Simulation summary

rhombohedral ordered Sc0.5Al0.5N [R-3m, rhombohedral] by GAM => volume 10.0 Å³/atom
orthorhombic Hg4MgZnSe4Te2 [C222, orthorhombic] by PET-MAD-S 1.6 (machine-learned potential) => volume 29.7 Å³/atom
AlB2-type MgB2 [P6/mmm], -1.5% uniaxial strain along [11-20] by PBEsol => volume 9.4 Å³/atom; vs experiment: unstrained MgB2 (P6/mmm): volume 9.68 Å³/atom (diffraction)
Hf2TiInC [P4/mmm] by SG4 => volume 16.9 Å³/atom
tetragonal GaAl2P2Sb [I-4m2, tetragonal], uniaxially strained by -2.4% along [001] by vdW-DF-cx => volume 23.5 Å³/atom
KVOBr3Cl [P1] by optPBE-vdW => volume 26.8 Å³/atom
C54-TiSi2, uniaxially strained by -2.4% along [100] by AM05 => volume 13.5 Å³/atom; vs experiment: unstrained TiSi2 (Fddd): volume 14.14 Å³/atom (diffraction)
monoclinic La3Y2LuSe3S3 [Cm, monoclinic] by HSE12s => volume 24.2 Å³/atom
tetragonal ordered Ga0.2Al0.8Sb [I-4m2, tetragonal] by PBEsol => volume 29.2 Å³/atom
triclinic CaGe2O5 by r²SCAN => volume 11.4 Å³/atom; vs experiment: volume 11.35 Å³/atom (diffraction)
tetragonal ordered CeMnSi0.75Ge0.25 [I4mm, tetragonal] by HSEsol => volume 17.9 Å³/atom
Nb2WSi6 [C222] by optB88-vdW => volume 14.6 Å³/atom
tetragonal Ag2CuAl [P4/mmm, tetragonal] by HSE06 => volume 15.5 Å³/atom
Si [C2/m], +1.5% biaxial strain in the (001) plane by PBEsol => volume 21.2 Å³/atom; vs experiment: unstrained Si (Fd-3m): volume 20.02 Å³/atom (diffraction)
cubic Ba2AuCu [Fm-3m, cubic] by vdW-DF-cx => volume 29.3 Å³/atom
rhombohedral ordered Ga0.4Al0.6P0.2Sb0.8 [R3m, rhombohedral] by HSE06 => volume 27.3 Å³/atom
tetragonal BaZnGa2Al [I-4m2, tetragonal], uniaxially strained by +1% along [001] by HSE03+SOC => volume 22.5 Å³/atom
tetragonal ordered Ba0.5Ca0.5MoO4 [I-4, tetragonal] by vdW-DF2 => volume 15.9 Å³/atom
cadmoselite (CdSe) by PET-OMat-S (machine-learned potential) => volume 29.9 Å³/atom; vs experiment: volume 28.05 Å³/atom (diffraction)
tetragonal LuSbS [I4/mmm, tetragonal] by HSE06 => volume 22.9 Å³/atom
monoclinic ordered Ga0.5Al0.5N [Cm, monoclinic], uniaxially strained by +1.5% along [100] by PBEsol => volume 11.0 Å³/atom
rhombohedral ordered PbS0.5Te0.5 [R-3m, rhombohedral], at 2 gigapascals by r2SCAN+rVV10 => volume 28.9 Å³/atom
YPd6Sb [P4/mmm] by HSE06 => volume 16.6 Å³/atom
hexagonal PtAgGa6 [P-6m2, hexagonal] by HSE06 => volume 17.6 Å³/atom